First-principles data

compound, symmetry, system, expt., functional, remark, result
CsInSe₂, I4̄m2, -, -, WC, -, "calculated direct gap Eg,dir 1.010 eV"
Ga2SiS, I-42d, -1% uniaxial strain along [100], -, DD-RSH-CAM, -, "calculated direct gap Eg,dir 2.251 eV"
RbRhS₂, R3̄m, lattice parameters set to KRhS₂ values, -, BLYP, -, "calculated direct gap Eg,dir 1.304 eV"
CdPbS₂, R3m, -, -, DD-r²SCANH, -, "calculated direct gap Eg,dir 2.448 eV"
ordered Sn₀.₂₅Si₀.₇₅O₂, Cmmm, lattice parameters set to GeSi₃O₈ values, -, DD-r²SCANH, -, "calculated direct gap Eg,dir 8.338 eV"
GeTe₂ (germanium ditelluride), Fdd2, (001)-plane biaxial strain: +1.5%, -, HSE06 hybrid DFT, -, "calculated direct gap Eg,dir 1.475 eV"
Ca₃SnSe₄, P4/mmm, P = 2 GPa, -, AM05, -, "calculated direct gap Eg,dir 0.215 eV"
CdZn₅S₄Se₂, P3m1, "[0001], [112̄0] shear strain component = +6.75%", -, DFT (PBEsol), -, "calculated direct gap Eg,dir 1.289 eV"
Hf₂N₂O, I4/mmm, -, -, DFT (PBEsol), -, "calculated direct gap Eg,dir 2.154 eV"
Fr4Au4Se3S, Imm2, -, -, HSE06 hybrid DFT, -, "calculated direct gap Eg,dir 2.673 eV"
alpha-silver gallate, -, "+2% strain along [112̄0], no Poisson relaxation", unstrained AgGaO2 (Pna21): band gap 2.2 eV (powder), HSE06 hybrid DFT, -, "calculated direct gap Eg,dir 3.365 eV; strain energy 3.581 meV per atom; tension-positive uniaxial stress 4.634 GPa"
YAgTe₂, P3̄m1, -, -, B3PW91, -, "calculated direct gap Eg,dir 2.278 eV"
Cs2SrCdCl6, Fm-3m, +0.8% biaxial strain in the (110) plane, -, mBEEF, -, "calculated direct gap Eg,dir 4.910 eV"
Cd3Sc3As3SeS2, Cm, -, -, HSE06 hybrid DFT, -, "calculated direct gap Eg,dir 2.600 eV"
thortveitite (scandium pyrosilicate), C2/m, P = 3 GPa, -, HSE06 hybrid DFT, -, "calculated direct gap Eg,dir 6.663 eV"
ordered In₀.₄Al₀.₆N, R3m, P = 10 GPa, -, DFT (PBEsol), -, "calculated direct gap Eg,dir 1.063 eV"
cubic perovskite caesium magnesium chloride, -, -, CsMgCl3 (P63/mmc): band gap 8.5 eV, DFT (PBEsol), -, "calculated direct gap Eg,dir 4.369 eV"
Al7PAs4Sb2, R3m, on the lattice of Ga7PAs4Sb2, -, DFT (PBEsol), -, "calculated direct gap Eg,dir 0.763 eV"
CsNaCdO₂, C2/m, -, -, HISS+SOC, -, "calculated direct gap Eg,dir 3.227 eV"
FrTl₂NbS₄, I4̄2m, under uniaxial strain of -0.8% in the [110] direction, -, r²SCANh, -, "calculated direct gap Eg,dir 3.417 eV"
KMg₄P₃, P4/mmm, -, -, MGGAC, -, "calculated direct gap Eg,dir 2.188 eV"
LuAuSTe, R-3m, -, -, HSE06+D3(BJ), -, "calculated direct gap Eg,dir 0.640 eV"
In₂GaAlP₄, R3m, -, -, DFT (PBEsol), -, "calculated direct gap Eg,dir 0.905 eV"
Hf2SnS4Se2, P-3m1, +5.4% shear strain between [0001] and [1-100], -, HSE06+D3, -, "calculated direct gap Eg,dir 1.741 eV; strain energy 0.848 meV per atom; stress in shear 0.183 GPa"
SrSnSSe, P4/mmm, lattice parameters set to SrPbSSe values, -, HSE06 hybrid DFT, -, "calculated direct gap Eg,dir 0.543 eV"
B₂AsSb, P4̄m2, under uniaxial strain of -0.75% in the [001] direction, -, EV93, -, "calculated direct gap Eg,dir 1.038 eV"
wurtzite cadmium(II) sulfide, -, P = 6 GPa, "CdS (hexagonal, P63mc) at ambient pressure: band gap 2.42 eV", r2SCAN meta-GGA, -, "calculated direct gap Eg,dir 1.816 eV"
CsRhS₂, R3̄m, -, -, r²SCANh, -, "calculated direct gap Eg,dir 2.185 eV"
CdGa2SnAs4, I-42m, -, -, LAK, -, "calculated direct gap Eg,dir 0.612 eV"
In₃GaP₂Sb₂, C2, (100)-plane biaxial strain: +3%, -, MN15, "doubtful: the run may have ended in a false, metastable or unconverged electronic or spin state", "calculated direct gap Eg,dir 0.272 eV"
AgPbSeF, P4/nmm, (001)-plane biaxial strain: -0.5%, -, N12, -, "calculated direct gap Eg,dir 1.575 eV"
magnesite (MgCO3), R-3c, at 15 GPa, -, DD-r²SCANH, -, "calculated direct gap Eg,dir 9.816 eV"